compound; space group; case; experimental value; theory; remark; result
VW2MoSi8; P2/m, monoclinic; +2% biaxial strain in the (010) plane; -; DFT-r2SCAN; -; "lattice constant a 4.595 Å; lattice constant b 4.481 Å; lattice constant c 7.967 Å; density 7.483 g/cm³; mean distance to the nearest neighbour 2.589 Å; shortest distance from V to its first shell of neighbours 2.582 Å"
ZrVTi2Ge2Si6; C2, monoclinic; -; -; PET-OMat-S (machine-learned potential); -; "shear modulus (Hill average) 96.47 GPa; Young's modulus (Hill average) 233.3 GPa; Poisson's ratio (Hill average) 0.209; longitudinal speed of sound in a polycrystal 7.164 km/s; transverse speed of sound in a polycrystal 4.344 km/s; elastic Debye temperature 580.4 K"
PbSnS2; P3m1, trigonal; -; -; rev-vdW-DF2; -; volume 31.6 Å³ per atom
hexagonal diamond Si; P63/mmc; +3.6% biaxial strain in the (0001) plane; unstrained Si (4-layer polytype, P63/mmc): band gap = 1.2 eV (optical transmission); DFT-HSE06; doubtful: the step to a band edge, which was taken from another method's bands, may not hold here; calculated band gap 0.91 eV
MnZn; Pm-3m; +1% biaxial strain in the (110) plane; unstrained Mn0.50Zn0.50 (alloy, β1, CsCl type, Pm-3m): ordered moment = 3.4 μB (for Mn, canted, total Mn moment, neutron diffraction); DFT-PBEsol; -; "density of states within about 0.2 eV of the Fermi level 0.521 states/eV per atom; mean Fermi velocity 2.814 10⁵ m/s; largest spin moment on one atom 2.812 μB; energy relative to the unstrained cell 2.165 meV/atom; mean in-plane stress, positive in tension 2.798 GPa"
TiWVC2; R3m, rhombohedral; -; -; PET-OMat-S (machine-learned potential); without LO-TO splitting; highest zone-center phonon frequency 674 cm⁻¹
Ga4P3N; Cm, monoclinic; -; -; GFN1-xTB (tight binding); -; volume 20.2 Å³ per atom
ZnCdIn4Se8; C2, monoclinic; +0.5% uniaxial strain along [001]; -; HSE06@PBE; -; calculated band gap 1.76 eV
Sr2AlNbO6 (strontium aluminum niobate); P4/mmm, tetragonal; -; -; HSE06@PBE; -; calculated band gap 2.50 eV
NdS (neodymium monosulfide); Fm-3m, cubic; +1.2% uniaxial strain along [001]; unstrained NdS (Fm-3m): volume = 22.92 Å³/atom (diffraction); CHGNet 0.3.0 (machine-learned potential); -; volume 23.9 Å³ per atom
Mg2Cd3HgTe6; Cm; -; -; r2SCAN+D3(BJ); -; hole mass (harmonic mean over directions) 0.280 m_e
Mg2Zn3O5; I-4m2, tetragonal; -; -; TPSS; doubtful: it includes the strain energy of another functional's geometry; formation energy -1.93 eV per atom
Ni8SiGe3; P-6m2; at 8 GPa; -; DFT-r2SCAN; -; density of states within about 0.4 eV of the Fermi level 0.490 states/eV per atom
Bi3TaO7; P-1, triclinic; -; -; DFT-PBE; -; volume 15.3 Å³ per atom
TiSi2GeO8; P-1, triclinic; -; -; LDA+U; -; mean electron effective mass 1.62 electron masses
MgZnSSe; P3m1; +1% biaxial strain in the (0001) plane; -; DFT-r2SCAN; -; volume 23.0 Å³ per atom